- K2S2O7 [C2, No. 5]: HSE06 calculated energy band gap 6.94 eV
- LiCa2Ir3 [P63/mmc]: r2SCAN incompressibility 118 GPa
- Ge2Sb2Te5 [P3m1, No. 156]: r2SCAN+rVV10 cell volume per atom 30.2 Å³/atom
- SrLaNiO4 [I4mm, No. 107]: r2SCAN+rVV10 cell volume per atom 12.8 Å³/atom
- SbTeI [C2/m]: optB86b-vdW cell volume per atom 35.3 Å³/atom; vs observed: volume = 34.63 Å³/atom (diffraction)
- NaPaO3 [Im-3, No. 204], temperature: 300: PET-MAD, anharmonic (SCPH) (on a structure that the potential relaxed and DFT didn't) static frequency of the softest supercell mode at 300 K from SCPH with an MLIP 47 cm^-1, SCPH static frequency of the lowest cell-doubling phonon at 300 K with an MLIP 61 cm^-1, static frequency of the lowest-lying zone-centre optic mode, provided it is polar, at 300 K by SCPH with a machine-learning interatomic potential 78 cm^-1, anharmonicity metric σ_A (MLFF-based SCPH, T = 300 K) 0.22, F_vib(300 K, SCPH, MLIP) 10.1 meV atom⁻¹, lowest temperature of dynamical stability from SCPH with an MLIP 0.0 K
- Y3ThPSe5 [P2_1/m, No. 11]: r2SCAN+rVV10 cell volume per atom 24.6 Å³/atom
- MoF4 [Fddd]: r2SCAN+rVV10 incompressibility 99 GPa
- NaAlS2 [I-42d, No. 122]: r2SCANh cell volume per atom 22.5 Å³/atom
- AgIrP2Se6 [P-31c]: r2SCAN+rVV10 calculated direct gap E_g^dir 0.92 eV
- CuCd2InSe4 [Cm, No. 8]: r2SCAN+rVV10 cell volume per atom 26.2 Å³/atom
- Ni3S2 [P-42_1m, No. 113]: r2SCAN mass per unit volume 5.98 g/cc, energy relative to competing phases 40 meV atom⁻¹, E_coh per atom 4.37 eV atom⁻¹, DOS at the Fermi level 0.67 per eV per atom; vs observed: Ni3S2 (R32): cohesive energy = 4.3 eV per atom; Ni3S2 (hexagonal, R32): density = 5.87 g/cm³ (298 K)
- Tl2SiS3 [P-1, No. 2]: rev-vdW-DF2 cell volume per atom 26.4 Å³/atom
- Li4MgSi [P6/mmm, No. 191]: PBE mass per unit volume 1.39 g/cc, E_coh per atom 2.27 eV atom⁻¹, DOS at the Fermi level 0.19 per eV per atom
- RbLi2Bi [Fm-3m, No. 225]: r2SCAN+rVV10 total magnetic moment per atom 0.00 μB per atom
- HfZrBr4F2 [P2/m, No. 10]: r2SCAN+rVV10 total magnetic moment per atom 0.00 μB per atom
- FePBr8 [F-43m, No. 216]: PBE total magnetic moment per atom 0.00 μB per atom
- Ba2Sn [P4_2/mnm, No. 136]: r2SCAN+rVV10 total magnetic moment per atom 0.00 μB per atom
- Ba2YF7 [P2_1, No. 4]: r2SCAN E_f -4.27 eV atom⁻¹
- Sr2MgMoO6 [I4/m]: r2SCAN+rVV10 total magnetic moment per atom 0.00 μB per atom
- La2NiGe3 [Fmmm, No. 69]: r2SCAN mass per unit volume 6.88 g/cc, energy relative to competing phases -21 meV atom⁻¹, E_coh per atom 4.90 eV atom⁻¹, DOS at the Fermi level 0.52 per eV per atom
- marcasite-type RuTe2 [Pnnm, No. 58]: PBE calculated energy band gap 0.28 eV; vs observed: RuTe2 (phase not stated): band gap = 0.25 eV (thermal gap)
- Li2SO4·H2O [P2_1, No. 4]: r2SCAN E_f -1.75 eV atom⁻¹; vs observed: formation enthalpy = -411.57 kcal/mol for Li2SO4(H2O), or -1.7847 eV/atom (298 K)
- MnTcO3 [R-3, No. 148]: HSE06 cell volume per atom 11.3 Å³/atom